Task: estimate the DFT-PBEsol result for Ba2CoO4 in Pnma (remark: not the ground state).
Answer: lattice constant a 7.561 Å, lattice constant b 5.805 Å and lattice constant c 10.40 Å
As measured, Ba2CoO4 (Pnma) has a = 7.65, b = 5.85, c = 10.337 Å (diffraction, on the paper's own axes).

Q: What does DFT-PBE give for KNaSiAs2 in C2?
A: The lattice constant a is 9.306 Å, the lattice constant b is 12.89 Å, the lattice constant c is 6.403 Å, the density is 2.856 g/cm³, the mean distance to the nearest neighbour is 2.746 Å and the mean distance from Si to its 4 nearest neighbours is 2.401 Å.

Task: estimate the DFT-r2SCAN result for Mg substituting for In (site 1 of 2) in In2Ga2AlP5 in Cm (1 in 6).
Answer: lattice constant a 13.20 Å, lattice constant b 3.942 Å, lattice constant c 9.784 Å, mean distance from the doped site to its 4 nearest neighbours 2.503 Å and change in volume per atom -0.468 %

Task: estimate the DFT-PBEsol result for a 2D sheet of MoS₂ (moly disulfide).
Answer: lattice constant a 3.141 Å and height between the outermost atoms 3.118 Å

Q: What does DFT-PBEsol give for the point defect As_{Si} (4-fold site) in tetragonal ZrCuSi₂ in P4/nmm, no. 129 (1 in 16)?
A: The lattice constant a is 3.674 Å, the lattice constant c is 9.000 Å, the mean distance from the doped site to its 4 nearest neighbours is 2.461 Å and the change in volume per atom is 0.359 %.

Task: estimate the DFT-PBE result for the point defect In_{Si} in hexagonal TaSiC₂ in P6₃mc, no. 186 (1 in 8).
Answer: lattice constant a 3.260 Å, lattice constant c 11.11 Å, mean distance from the doped site to its 4 nearest neighbours 2.195 Å and change in volume per atom 2.806 %

Q: What does DFT-PBE give for orthorhombic In₄PAs₃ in Cmm2, no. 35?
A: The lattice constant a is 8.679 Å, the lattice constant b is 17.33 Å and the lattice constant c is 6.126 Å.

Q: What does DFT-PBEsol give for the point defect Al_{Si} in orthorhombic SnSiO₄ in Cmmm, no. 65 (1 in 4)?
A: The lattice constant a is 6.334 Å, the lattice constant b is 6.456 Å, the lattice constant c is 2.979 Å, the mean distance from the doped site to its 6 nearest neighbours is 1.933 Å and the change in volume per atom is 2.003 %.